Calculated properties

compound & space group & case & theory & remark & result & measured \\
\hline
NbAg4 & I4/m & - & DFT (PBEsol) & - & electronic density of states near the Fermi level (within about 0.2 eV) 0.988 states/eV per atom & - \\
Ca₂AgPt₃ & No. 166 & - & SCAN+rVV10 & - & electronic density of states near the Fermi level (within about 0.2 eV) 0.534 states/eV per atom & - \\
VIrPd & No. 194 & - & r2SCAN meta-GGA & - & electronic density of states near the Fermi level (within about 0.2 eV) 1.130 states/eV per atom & - \\
RhAuSn₂ & No. 164 & lattice fixed to that of NiAuSn₂ & r2SCAN meta-GGA & - & electronic density of states near the Fermi level (within about 0.2 eV) 0.373 states/eV per atom; average Fermi velocity 9.542 10⁵ m/s; isotropically averaged Drude plasma energy 7.279 eV; ħω_p,ab 8.052 eV; unscreened plasma frequency along c 5.411 eV; ⟨ρλ⟩ (orientational average) 9.703 10⁻¹⁶ Ω m² & - \\
PdNi2Al & P4/mmm & -1% uniaxial strain along [001] & HSE06 hybrid DFT & - & electronic density of states near the Fermi level (within about 0.2 eV) 0.235 states/eV per atom; spin polarization P close to the Fermi level 4.90 %; maximum spin magnetic moment on a single atom 0.766 Bohr magnetons; strain energy per atom 0.666 meV/atom; uniaxial stress (+ tensile, − compressive) -1.700 GPa & - \\
BaCu₂BP & No. 107 & - & DFT-LDA & - & electronic density of states near the Fermi level (within about 0.2 eV) 0.423 states/eV per atom & - \\
LiScCuAl & No. 216 & lattice fixed to that of LiScAuAl & mBEEF & - & electronic density of states near the Fermi level (within about 0.2 eV) 0.182 states/eV per atom; average Fermi velocity 3.363 10⁵ m/s & - \\
ScAg₅Si & No. 123 & - & DFT-LDA & - & electronic density of states near the Fermi level (within about 0.2 eV) 0.511 states/eV per atom & - \\
Hf₆O & No. 162 & lattice fixed to that of Ti₆O & HSE06 hybrid DFT & - & electronic density of states near the Fermi level (within about 0.2 eV) 0.309 states/eV per atom & - \\
BaAu2Cu3 & P6/mmm & - & HSE06 hybrid DFT & - & electronic density of states near the Fermi level (within about 0.2 eV) 0.379 states/eV per atom & - \\
rock-salt InSe & - & +2.25% biaxial (001) strain at constant perpendicular cell length & PBEsol+SOC & - & electronic density of states near the Fermi level (within about 0.2 eV) 0.501 states/eV per atom; average Fermi velocity 8.311 10⁵ m/s; strain energy per atom 9.791 meV/atom; average in-plane stress (tensile positive) 2.502 GPa & - \\
ZrFeNiSi₂ & No. 119 & - & optPBE-vdW & - & electronic density of states near the Fermi level (within about 0.2 eV) 0.625 states/eV per atom; Hill shear modulus 96.76 GPa; aggregate Young's modulus Y (VRH) 244.8 GPa; C11 278.3 GPa; C12 116.9 GPa; C13 119.1 GPa & - \\
MnPb₂ & No. 140 & +4.5% shear, axes [110] and [001] & HSE06 hybrid DFT & - & electronic density of states near the Fermi level (within about 0.2 eV) 0.448 states/eV per atom; maximum spin magnetic moment on a single atom 4.535 Bohr magnetons; strain energy per atom 3.337 meV/atom; shear stress component 0.873 GPa & - \\
Ta2Ti3CN4 & P-6m2 & - & HSE06 hybrid DFT & - & electronic density of states near the Fermi level (within about 0.2 eV) 0.162 states/eV per atom; spin polarization P close to the Fermi level -25.22 %; maximum spin magnetic moment on a single atom 0.663 Bohr magnetons & - \\
IrCd₂ & No. 225 & - & N12 & - & electronic density of states near the Fermi level (within about 0.2 eV) 0.429 states/eV per atom; average Fermi velocity 5.998 10⁵ m/s; Hill shear modulus 26.25 GPa; aggregate Young's modulus Y (VRH) 72.39 GPa; C11 132.6 GPa; C12 83.17 GPa & - \\
CaPdZn & No. 74 & - & optB88-vdW & - & electronic density of states near the Fermi level (within about 0.2 eV) 0.549 states/eV per atom & - \\
MoV2S6 & R-3 & on the lattice of MoSn2S6 & r2SCAN+rVV10 & - & electronic density of states near the Fermi level (within about 0.2 eV) 0.609 states/eV per atom; spin polarization P close to the Fermi level 98.74 %; maximum spin magnetic moment on a single atom 1.627 Bohr magnetons & - \\
CrSe₂ & No. 166 & - & r2SCAN+rVV10 & - & electronic density of states near the Fermi level (within about 0.2 eV) 0.538 states/eV per atom; average Fermi velocity 3.937 10⁵ m/s; spin polarization P close to the Fermi level 56.18 %; maximum spin magnetic moment on a single atom 2.751 Bohr magnetons & - \\
In2GaBSb4 & Pmm2 & - & DFT-LDA & - & electronic density of states near the Fermi level (within about 0.2 eV) 0.065 states/eV per atom & - \\
Ti₂AgCuGa₂ & No. 187 & at 12 GPa & r2SCAN meta-GGA & - & electronic density of states near the Fermi level (within about 0.2 eV) 0.761 states/eV per atom & - \\
HfZrAl & No. 194 & - & WC & - & electronic density of states near the Fermi level (within about 0.2 eV) 0.917 states/eV per atom & - \\
Mn3Si & Fm-3m & - & PBEsol+SOC & doubtful & electronic density of states near the Fermi level (within about 0.2 eV) 0.976 states/eV per atom; maximum spin magnetic moment on a single atom 2.254 Bohr magnetons; maximum absolute m_orb over all atomic sites 0.016 Bohr magnetons & ordered moment = 0.19 μB (single crystal, for Mn, single-crystal neutron diffraction) \\
LaIrRh & No. 74 & - & DFT (PBEsol) & - & electronic density of states near the Fermi level (within about 0.2 eV) 0.546 states/eV per atom; Hill shear modulus 59.89 GPa; aggregate Young's modulus Y (VRH) 161.2 GPa; polycrystalline Poisson's ratio ν (Hill average) 0.346; isotropic aggregate V_P 4.406 km s⁻¹; speed of sound (shear waves, polycrystal) 2.139 km s⁻¹ & - \\
Sr₂AlIn₃ & No. 8 & - & DFT (PBEsol) & - & electronic density of states near the Fermi level (within about 0.2 eV) 0.359 states/eV per atom; Hill shear modulus 26.07 GPa; aggregate Young's modulus Y (VRH) 64.88 GPa; isotropically averaged Drude plasma energy 2.978 eV; ⟨ρλ⟩ (orientational average) 32.32 10⁻¹⁶ Ω m²; polycrystalline Poisson's ratio ν (Hill average) 0.244 & - \\